Simulation summary

## Cr1 S2 in I-42d, No. 122
SevenNet-l3i5 (machine-learned potential) results
remark: doubtful: it includes the strain energy of another functional's geometry
ΔE_f: -0.4 eV/atom

## Mn2 S1 Te1 in Pmc2_1, No. 26
PBEsol results
magnetization M: 2.4 μB/atom

## ZrTi2PtSi4 in Pm
PBEsol results
electronic density of states near the Fermi level (within about 0.2 eV): 0.580 states/eV per atom

## InGaN2 in P-3m1
PBEsol results
hole eff. mass (directional harmonic avg.): 0.613 mₑ

## ZrSn2O6 in P-31m
PBEsol results
remark: without LO-TO splitting
top zone-centre optical mode: 697 1/cm

## beta-MoNi4, +2% biaxial strain in the (110) plane
PBEsol results
theoretical bandgap energy: 0.0 eV
experiment: unstrained MoNi4 (I4/m): band gap 0 eV (metallic, no gap)

## Al1 Ga1 La2 O6 in R-3, No. 148
SevenNet-0 (machine-learned potential) results
lowest optical phonon frequency at Γ (imaginary shown as negative): 32.18 1/cm

## C2 Si1 Ti1 in P6_3mc, No. 186
PBEsol results
electron band mass: 0.65 mₑ

## HfTiCo2B6 in C2/m, at 2.5 GPa
r2SCAN results
length of lattice vector a: 17.55 Å
b: 3.206 Å
unit-cell edge length c: 6.085 Å
calculated density: 7.935 g/cm^3
average nearest-neighbour interatomic distance: 1.926 Å
shortest Co–X distance (X in the first shell): 1.970 Å

## Fe1 Mn2 Si2 in Immm, No. 71
SevenNet-0 (machine-learned potential) results
remark: doubtful: it relaxed to a cell whose proportions differ from the given one's by over 8%
lowest optical phonon frequency at Γ (imaginary shown as negative): 65.51 1/cm

## Bi1 F6 In1 in P3, No. 143
SevenNet-l3i5 (machine-learned potential) results
remark: doubtful: it relaxed to a cell whose proportions differ from the given one's by over 8%
average volume per atom: 19 Å³/atom

## MgZn3Te4 in P-43m
HSE06 results
electron band mass: 0.13 mₑ

## Ca1 Cu3 Te4 in P-43m, No. 215
r2SCAN results
ΔE_f: -0.2 eV/atom

## S4 Se2 Sn2 Ti1 in P-3m1, No. 164
r2SCAN+D3(BJ) results
ΔE_f: -0.8 eV/atom

## Ag7 Al1 in Fmmm, No. 69
HSE06 results
theoretical bandgap energy: 0.0 eV

## Ba5 O14 V5 in P-3m1, No. 164, +1% biaxial strain in the (0001) plane
PBEsol results
remark: doubtful
average volume per atom: 14 Å³/atom